Hf2OSe [P63/mmc, no. 194] by r²SCAN → ρ 12.30 g cm⁻³, average nearest-neighbor distance ⟨dNN⟩ 2.438 angstrom, a-axis lattice constant 3.223 angstrom, length of lattice vector c 13.56 angstrom, ⟨dNN⟩ (O site, 6-fold coordination) 2.351 angstrom
RuRh2Pt [I-4m2, no. 119], +1% uniaxial deformation along [001] by r²SCAN → min. optical phonon freq. at Γ (imag. as negative) 154.2 cm^-1
GaAl2N3 [I-4m2, no. 119], -4.5% uniaxial deformation along [001] by HSE06 → calculated direct band gap 4.623 eV; vs measured: GaAl2N3 (alloy, P63mc): band gap 4.87 eV (film, optical transmittance and reflectance)
AlGe [Cm] by optB88-vdW (remark: doubtful: it includes the strain energy of another functional's geometry) → E_f 0.0 eV atom⁻¹
Ti2PdAu3 [P4mm, no. 99] by r²SCAN → min. optical phonon freq. at Γ (imag. as negative) 58.63 cm^-1
ZnBeAsH [P3m1] by PBEsol → a-axis lattice constant 3.559 angstrom, length of lattice vector c 4.365 angstrom, ρ 5.214 g cm⁻³, average nearest-neighbor distance ⟨dNN⟩ 1.799 angstrom, average bond length from Zn to its 3 closest atoms 2.066 angstrom
Ba2Al7Si [P-4m2] by PBEsol → B0 57 GPa
Mg2SnGeP4 [I-4, no. 82] by r²SCAN → ρ 3.211 g cm⁻³, average nearest-neighbor distance ⟨dNN⟩ 2.411 angstrom, a-axis lattice constant 5.827 angstrom, length of lattice vector c 11.09 angstrom, ⟨dNN⟩ (Mg site, 4-fold coordination) 2.545 angstrom
RbTlS [R3m] by PBE0 → calculated band-gap energy 2.8 eV
Ba3Sc2Cu2O5S2 [I4/mmm, no. 139] by r²SCAN → harmonic average of the effective mass of holes over crystal directions 1.262 mₑ
Y3LuCo4C4 [I-42m] by BEEF-vdW → density of states N(E) averaged over approximately EF ± 0.4 eV 0.655 states/eV per atom, spin polarisation in the vicinity of the Fermi level -29.93 %, largest local magnetic moment (spin contribution) 0.522 Bohr magnetons, mixing enthalpy with respect to P42/mmc YCoC and P42/mmc LuCoC 0.951 meV per atom
MgHfCuZn [F-43m, no. 216] by WC → volume 16 A^3/atom
CuAgGa2Br8 [C2] by LDA → volume 28 A^3/atom
Li2BaCaP2 [P-3m1, no. 164] by MACE-MPA-0 (machine-learned potential) → min. optical phonon freq. at Γ (imag. as negative) 85.65 cm^-1
MgHgO2 [R-3m, no. 166] by r²SCAN+D3(BJ) → average electron effective mass 0.43 mₑ
MgZn4Se3Te2 [Cm], +2% biaxial strain in the (001) plane by HSE12s → calculated band-gap energy 2.3 eV
CaIrSn [P4/nmm, no. 129] by PBEsol (remark: without LO-TO splitting) → highest phonon wavenumber at q = 0 (without LO–TO splitting) 208 cm^-1
InAl3N3P [Amm2] by PBEsol → min. optical phonon freq. at Γ (imag. as negative) 61.26 cm^-1
CsRbGe2F6 [Pm, no. 6] by HSE06 → min. optical phonon freq. at Γ (imag. as negative) 36.71 cm^-1
MgCu2HfTe4 [I-42m], -2% biaxial strain in the (001) plane by PBEsol → min. optical phonon freq. at Γ (imag. as negative) 36.37 cm^-1
VIrCo [P63/mmc, no. 194] by PBEsol (remark: without LO-TO splitting) → highest phonon wavenumber at q = 0 (without LO–TO splitting) 307 cm^-1
Ca2AuAs [R3m, no. 160] by HSE06 → calculated direct band gap 1.021 eV
ZrGe2O6 [P-31m, no. 162] by r²SCAN+D3(BJ)-ATM → harmonic average of the effective mass of holes over crystal directions 1.911 mₑ
Ca2BiSb2 [Immm, no. 71], +1.2% (100) biaxial strain by PET-MAD-S 1.6 (machine-learned potential) (remark: without LO-TO splitting) → highest phonon wavenumber at q = 0 (without LO–TO splitting) 171 cm^-1
CaGaN [P4/mmm, no. 123] by r²SCAN → calculated band-gap energy 0.0 eV
BaSr2ZnSi2O8 [P-3m1, no. 164] by r²SCAN+rVV10 (remark: doubtful) → harmonic average of the effective mass of holes over crystal directions 3.457 mₑ
Ba3CoO6 [C2/m] by optPBE-vdW → total magnetic moment per atom 0.3 μB/atom
CaSr3S4 [P4/mmm], +3% biaxial strain in the (100) plane by DD-RSH-CAM → calculated direct band gap 4.235 eV
Sb4S3SeTe2 [R3m, no. 160], shear strain of +5.4% between the [11-20] and [1-100] directions by r²SCAN+D3(BJ) → min. optical phonon freq. at Γ (imag. as negative) 15.12 cm^-1
CsSnTe2S [P1] by r²SCAN → mean clamped-ion dielectric constant 6.762, zero-frequency electronic refractive index (directional average) 2.600
fluorite-type strontium chloride, -2.4% uniaxial deformation along [110], cell otherwise fixed by MACE-MPA-0+D3(BJ) (machine-learned potential) (remark: without LO-TO splitting) → highest phonon wavenumber at q = 0 (without LO–TO splitting) 193 cm^-1
MgZn5S3Se3 [P3m1, no. 156], at the lattice parameters of CdZn5S3Se3 by HSE06 → calculated band-gap energy 2.5 eV